Computed values

Q: What does r²SCAN+rVV10 give for tetragonal Rb3KS2 [P42/mcm]?
A: The volume per atom is 36.9 Å^3/atom.

Measurements on GaPO4 (P3121) find a volume of 12.60 Å³/atom (173 K, diffraction).
Q: What does GGA-PBE give for α-GaPO4?
A: The volume per atom is 13.6 Å^3/atom.

Q: What does GGA-PBEsol give for K2LiCoH6 [Fm-3m]?
A: The volume per atom is 10.9 Å^3/atom.

As measured, BiCuSCl2 (Cmcm) has a volume of 21.81 Å³/atom (diffraction).
Q: What does GGA-PBE give for orthorhombic BiCuSCl2 [Cmcm]?
A: The volume per atom is 22.7 Å^3/atom.

Task: estimate the GGA-PBE result for KBaVS4 [I-4].
Answer: volume per atom 30.0 Å^3/atom

Q: What does GGA-PBE give for rhombohedral NaMnCrCl6 [R3]?
A: The volume per atom is 25.1 Å^3/atom.

Task: estimate the HSE06+D3 result for monoclinic LaBiS3 [P21/m].
Answer: volume per atom 23.6 Å^3/atom

Q: What does GGA-PBE give for monoclinic Cs3BAs2 [C2/c]?
A: The volume per atom is 40.7 Å^3/atom.

Task: estimate the r²SCAN+rVV10 result for tetragonal UOCl3 [P42/mnm].
Answer: volume per atom 25.9 Å^3/atom

Q: What does r²SCAN+U give for Ba3VO3(BO3) [P-1]?
A: The volume per atom is 16.5 Å^3/atom.

Q: What does r²SCAN give for hexagonal Sr2Ir3Al [P63/mmc]?
A: The volume per atom is 19.2 Å^3/atom.

Q: What does r²SCAN+rVV10 give for tetragonal BaAg4Sn2Sb2 [I4/mmm]?
A: The volume per atom is 24.6 Å^3/atom.

Task: estimate the GGA-PBE result for rhombohedral VMoB4 [R3m].
Answer: volume per atom 8.8 Å^3/atom

Q: What does r²SCAN give for tetragonal K2HgS2 [I4/mmm]?
A: The volume per atom is 33.9 Å^3/atom.

Q: What does r²SCAN give for Ga8O11 [P21/m]?
A: The volume per atom is 10.9 Å^3/atom.

Task: estimate the r²SCAN+U result for monoclinic Ca4Mn3SnO12 [P21/m].
Answer: volume per atom 10.9 Å^3/atom